{"compound": "K3Tb3PaS8", "space_group": "R-3m", "method": "r2SCAN+rVV10", "volume per atom [Å3/atom]": 27.6}
{"compound": "Sc2InSn", "space_group": "P4/mmm", "method": "DFT (r2SCAN)", "volume per atom [Å3/atom]": 22.4}
{"compound": "Mg3Ga8Al3", "space_group": "Immm", "method": "DFT (r2SCAN)", "volume per atom [Å3/atom]": 18.1}
{"compound": "Sr2Pd3PtZn4", "space_group": "P-4m2", "method": "DFT (r2SCAN)", "volume per atom [Å3/atom]": 19.6}
{"compound": "CaIn2As", "space_group": "Amm2", "method": "r2SCAN+rVV10", "volume per atom [Å3/atom]": 25.7}
{"compound": "CaRhBN", "space_group": "P4/nmm", "method": "DFT (r2SCAN)", "volume per atom [Å3/atom]": 13.0}
{"compound": "PdPt14Ge", "space_group": "Cmmm", "method": "DFT (r2SCAN)", "volume per atom [Å3/atom]": 15.4}
{"compound": "Ti2RhCu3", "space_group": "Fddd", "method": "DFT (r2SCAN)", "volume per atom [Å3/atom]": 13.5}
{"compound": "Ag2NiTi2Se6", "space_group": "P-31m", "method": "DFT (r2SCAN)", "volume per atom [Å3/atom]": 20.9}
{"compound": "LaPt5Al2", "space_group": "Immm", "method": "DFT (r2SCAN)", "volume per atom [Å3/atom]": 17.6}
{"compound": "AgCdPuO5", "space_group": "C2/c", "method": "r2SCAN+U", "volume per atom [Å3/atom]": 16.1}
{"compound": "BaAg2Pa2O7", "space_group": "Immm", "method": "DFT (r2SCAN)", "volume per atom [Å3/atom]": 16.7}
{"compound": "RaSiAs2", "space_group": "I-42d", "method": "r2SCAN+rVV10", "volume per atom [Å3/atom]": 27.9}
{"compound": "Ti4PSe5", "space_group": "C2/m", "method": "DFT (r2SCAN)", "volume per atom [Å3/atom]": 19.9}
{"compound": "CoFeSe4", "space_group": "P2/m", "method": "r2SCAN+rVV10", "volume per atom [Å3/atom]": 18.6}
{"compound": "SrMnNiGe2", "space_group": "I-4m2", "method": "DFT (r2SCAN)", "volume per atom [Å3/atom]": 18.8}
{"compound": "LaPd4Ga2Al", "space_group": "R-3m", "method": "DFT (r2SCAN)", "volume per atom [Å3/atom]": 17.7}
{"compound": "LaMgAgSn2", "space_group": "I-4m2", "method": "DFT (r2SCAN)", "volume per atom [Å3/atom]": 25.6}
{"compound": "LiPa8S17", "space_group": "C2/m", "method": "DFT (r2SCAN)", "volume per atom [Å3/atom]": 22.4}
{"compound": "V4CrRu3", "space_group": "Pmmm", "method": "DFT (r2SCAN)", "volume per atom [Å3/atom]": 13.2}
{"compound": "Y5Ru2Rh", "space_group": "I4/mcm", "method": "DFT (r2SCAN)", "volume per atom [Å3/atom]": 23.7}
{"compound": "BiPSe4", "space_group": "C2/c", "method": "r2SCAN+rVV10", "volume per atom [Å3/atom]": 30.5}
{"compound": "Ta2FePd9", "space_group": "P4/mmm", "method": "DFT (r2SCAN)", "volume per atom [Å3/atom]": 15.0}
{"compound": "KAgRe2O8", "space_group": "C2/m", "method": "DFT (r2SCAN)", "volume per atom [Å3/atom]": 16.4}
{"compound": "YScRh", "space_group": "P21/m", "method": "DFT (r2SCAN)", "volume per atom [Å3/atom]": 22.6}
{"compound": "Na2LiGaP2", "space_group": "Ibam", "method": "DFT (r2SCAN)", "volume per atom [Å3/atom]": 19.1}
{"compound": "RbAgReBr6", "space_group": "P-31c", "method": "r2SCAN+rVV10", "volume per atom [Å3/atom]": 34.2}
{"compound": "YCrSi2", "space_group": "Cmcm", "method": "DFT (r2SCAN)", "volume per atom [Å3/atom]": 17.7}
{"compound": "KScGeS4", "space_group": "P21/m", "method": "r2SCAN+rVV10", "volume per atom [Å3/atom]": 23.6}
{"compound": "Eu4OI6", "space_group": "P63mc", "method": "r2SCAN+rVV10", "volume per atom [Å3/atom]": 33.4, "measured": "volume 34.07 Å³/atom (293 K, diffraction)"}
{"compound": "LaNiIrAs2", "space_group": "P4/nmm", "method": "DFT (r2SCAN)", "volume per atom [Å3/atom]": 17.6}
{"compound": "face-centered cubic Ho", "method": "DFT (r2SCAN)", "volume per atom [Å3/atom]": 30.9, "measured": "Ho (P63/mmc): volume 31.12 Å³/atom (diffraction)"}